Simulation summary

## alpha-elemental thallium, +1% biaxial strain in the (0001) plane
GGA-PBE results
remark: doubtful
elastic strain energy: 0.712 meV per atom

## ZrSn3Se8 in R-3m, rhombohedral
GGA-PBEsol results
enthalpy of formation: -0.5 eV/atom

## Mg5Zn2S7 in Immm, orthorhombic
GGA-PBEsol results
enthalpy of formation: -1.2 eV/atom

## Tl2Li2SnS4 in Ibam, orthorhombic
MACE-MPA-0 (machine-learned potential) results
bulk elastic modulus: 22 GPa

## TiO2 in P42/mnm, on the lattice of VO2
LDA results
lowest zone-center optical phonon frequency (negative if imaginary): 24.45 cm⁻¹

## RuCo2Si6 in P-3m1, trigonal
r²SCAN results
lowest zone-center optical phonon frequency (negative if imaginary): 109.0 cm⁻¹

## ordered RuGe0.75Si0.25 in R3, rhombohedral, -1.5% biaxial strain in the (0001) plane
GGA-PBE results
cell parameter a: 6.795 angstrom
lattice parameter c: 8.408 angstrom
ρ: 9.634 g/cc
average nearest-neighbor distance: 2.443 angstrom
d_min(Si–first shell): 2.440 angstrom
d_max from Si to its first coordination shell: 2.451 angstrom

## ZnCr2O4 in I41/amd
LDA+U results
harmonic average of the effective mass of holes over crystal directions: 2.048 mₑ
highest spin moment of any atom: 2.867 Bohr magnetons

## magnesium metaphosphate in P42/mnm, tetragonal
MACE-MPA-0 (machine-learned potential) results
Voigt–Reuss–Hill shear modulus: 161.6 GPa
Hill Young's modulus EH: 392.8 GPa
C11: 328.5 GPa
C12: 125.1 GPa
C13: 164.7 GPa
C33: 601.0 GPa

## ordered SrZr0.5Ti0.5O3 in Pmm2, orthorhombic, at 6 GPa
PET-MAD-S 1.6 (machine-learned potential) results
mean atomic volume: 13 A^3/atom

## corundum-type In2O3 in R-3c
PBE0@PBE results
calculated E_gap: 3.1 eV
experimental value: band gap 3.0 eV (corundum type, approximate)

## Fe2Co2PtNi in Amm2, orthorhombic, -1% biaxial strain in the (001) plane
EAM (force field) results
mean atomic volume: 11 A^3/atom

## ZrPdAuIn in P4mm, tetragonal
PET-OMat-S (machine-learned potential) results
Voigt–Reuss–Hill shear modulus: 21.19 GPa
Hill Young's modulus EH: 58.87 GPa
C11: 122.9 GPa
C12: 94.34 GPa
C13: 59.48 GPa
C33: 129.2 GPa

## LuVHg in Fmm2, -1% biaxial strain in the (010) plane
GGA-PBE results
total magnetic moment per atom: 0.0 Bohr magnetons per atom

## ordered Sc0.5In0.5N in Amm2, orthorhombic
r²SCAN results
mean atomic volume: 12 A^3/atom

## CuPt-ordered In0.5Ga0.5As in R3m, rhombohedral, -0.5% biaxial strain in the (0001) plane
GGA-PBEsol results
remark: without LO-TO splitting
highest phonon wavenumber at q = 0 (without LO–TO splitting): 252 cm⁻¹

## Al4HfZrC5 in R3m, rhombohedral, -0.75% uniaxial strain along [11-20]
GGA-PBE results
lattice parameter c: 41.10 angstrom
ρ: 5.517 g/cc
average nearest-neighbor distance: 2.088 angstrom
d_min(C–first shell): 1.949 angstrom
d_max from C to its first coordination shell: 2.389 angstrom
average Poisson strain: 0.166 %

## bismuth sulphide, nanosheet, +3% uniaxial strain along a shortest lattice vector
PBE+D3 results
ionization potential (IP): 6.5 eV

## KNi2Se2 in I4/mmm, tetragonal, +2.4% biaxial strain in the (001) plane
PET-OMat-S (machine-learned potential) results
mean atomic volume: 21 A^3/atom
experimental value: unstrained KNi2Se2 (I4/mmm): volume 20.49 Å³/atom (diffraction)

## ordered In0.25Al0.75As in R3m, rhombohedral, -0.8% biaxial strain in the (0001) plane
GGA-PBE results
harmonic average of the effective mass of holes over crystal directions: 0.190 mₑ
elastic strain energy: 1.406 meV per atom
average in-plane stress (σxx + σyy)/2 (tensile > 0): -1.127 GPa

## hexagonal boron nitride, -1.2% biaxial strain in the (0001) plane
non-SCC DFTB+LJ (tight binding) results
electron band mass: 0.55 mₑ

## K3MoBr6 in Fm-3m, cubic
MACE-MPA-0 (machine-learned potential) results
mean atomic volume: 37 A^3/atom

## Mo4S5Se3 in P3m1
GFN1-xTB (tight binding) results
remark: doubtful: it relaxed to a cell whose proportions differ from the given one's by over 8%
mean atomic volume: 19 A^3/atom

## Nb3AsP2 in Cm, Cm order with 25% unlike pairs
r²SCAN results
remark: doubtful: it includes the strain energy of another functional's geometry
energy relative to the Cm ordering with 50% unlike pairs: -3.057 meV per atom